Computed values

Crystal; Symmetry; System; experiment; Theory; Atomic volume [Å³ per atom]
MgHfO3; R3c; -; -; r²SCAN+rVV10; 11
Pb2SSe; R-3m; at 1.5 GPa; -; DFT-PBE; 28
NbYO2S2; P-4m2; -; -; DFT-PBE; 17
BiNaF2Br2; P4mm; -; -; DFT-PBE; 20
Cs2PbO3; Cmc21; +1% uniaxial strain along [001]; -; PET-MAD-S 1.6 (machine-learned potential); 23
diamond (C); -; (001) in-plane biaxial strain of +1%; unstrained C (Fd-3m): volume = 5.67 Å³/atom (323 K, diffraction); DFT-r2SCAN; 6
Co7Ge2Si2; P3m1; -; -; DFT (LDA); 11
CoB; Pnma; external pressure of 10 GPa; CoB (Pnma) at ambient pressure: volume = 7.86 Å³/atom (diffraction); PET-OMat-S (machine-learned potential); 8
ordered Si2.5Ge0.5C2; P3m1; external pressure of 16 GPa; -; GFN1-xTB (tight binding); 12
B2 FeCo; Pm-3m; -; volume = 11.66 Å³/atom (diffraction); DFT (LDA); 11
ordered Ge0.75Si0.25O2; C2/m; -; -; DFT-PBE; 9
Ga2CS; R3m; +1% uniaxial deformation along [0001]; -; MS2; 17
Sn3Bi2; Pn-3m; -; -; PET-OMAD-S (machine-learned potential); 37
La2O3; Pnma; -; La2O3 (Ia-3): volume = 18.62 Å³/atom (diffraction); MACE-MPA-0 (machine-learned potential); 16
Al5Ni; C2/m; (001) in-plane biaxial strain of +4.5%; -; DFT-r2SCAN; 15
TiZrPb2O6; P4mm; (001) in-plane biaxial strain of -0.8%; -; AM05; 14